Computed values

tetragonal ScAlN2 [P-4m2], -0.75% biaxial strain in the (100) plane; PBEsol; volume 12.2 Å³ per atom
tetragonal ZnCdTe2 [P-4m2]; LDA; volume 30.0 Å³ per atom
hexagonal MgSc3B8 [P6/mmm]; PBEsol; density 3.484 g/cm³; mean distance to the nearest neighbour 2.032 Å; lattice constant a 6.220 Å; lattice constant c 3.495 Å; mean distance from Mg to its 12 nearest neighbours 2.504 Å; mean distance from Sc to its 12 nearest neighbours 2.506 Å
NaCl-type barium sulphide; PBE; volume 33.2 Å³ per atom; vs measured: volume 32.58 Å³/atom (diffraction)
LaHg2 [P6/mmm]; LAK; calculated band gap 0.00 eV
aluminium antimonide; r2SCAN; volume 29.4 Å³ per atom; vs measured: volume 28.86 Å³/atom (diffraction)
cubic Sc3PbS4 [Pm-3m]; PBEsol; bulk modulus 90 GPa
B11 ZrAg [P4/nmm], at 3 GPa; r2SCAN; density of states within about 0.2 eV of the Fermi level 0.527 states/eV per atom; mean Fermi velocity 5.173 10⁵ m/s; Drude plasma energy (mean over directions) 4.598 eV; Drude plasma energy (in the basal plane) 4.744 eV; Drude plasma energy (along c) 4.290 eV; resistivity times mean free path, ρλ (mean over directions) 13.04 10⁻¹⁶ Ω m²
rock salt calcium monoselenide [Fm-3m], +2.25% uniaxial strain along [001], other dimensions held; GLLB-SC; calculated smallest direct gap 4.917 eV; vs measured: unstrained CaSe (NaCl type, Fm-3m): smallest direct gap 4.9 eV (single crystal, 2 K, direct gap at X point)
cubic yttrium mononitride [Fm-3m], on the lattice of ScN; r2SCAN (remark: doubtful); density of states within about 0.2 eV of the Fermi level 0.020 states/eV per atom
zinc-blende GaAs [F-43m]; PBE (remark: doubtful: the gap is so narrow that the bands may be crossed or inverted); calculated band gap 0.06 eV; vs measured: band gap 1.43 eV (sphalerite, at Γ)
GaAl2N3 [P-3m1]; PET-MAD-S 1.6 (machine-learned potential); volume 8.6 Å³ per atom